Crystal, Space group, Case, Theory, Calculated lowest direct band-gap energy E_dir [eV], experiment
Ag₃In₂BiO₆ (silver indium bismuth oxide), "C2/m, monoclinic", -, HSEsol, 3.171, -
zinc-blende BP(110) surface, -, 14.4 Å slab, PBE+D3(BJ), 1.356, "BP (F-43m): smallest direct gap = 4.25 eV (film, photo- and electroreflectance)"
In₂SeS, "R3m, rhombohedral", "2D sheet, 4-layer-thick film", HSE06 hybrid DFT, 1.684, -
chalcopyrite CdGeP2, I-42d, "(110) surface, 8.1 Å film", HSE06@PBE, 1.713, bulk CdGeP2 (I-42d): band gap = 1.72 eV
In₂NP(11-20) surface, "P3m1, trigonal", 5.7 Å slab, DFT (PBEsol), 0.696, -
WSSe, "Cm, monoclinic", -, optB86b-vdW, 1.644, "WSSe (alloy, P63/mmc): optical gap = 1.77 eV (1 layer, micro-photoluminescence peak)"
TiPdSi₂ (titanium palladium silicide), "Pmc2₁, orthorhombic", "(010) surface plane, 4.8 Å slab", optB88-vdW, 0.230, -
W₂Se₃Te, "C2/m, monoclinic", "2D sheet, 2-layer-thick film", HSE06@PBE, 1.723, -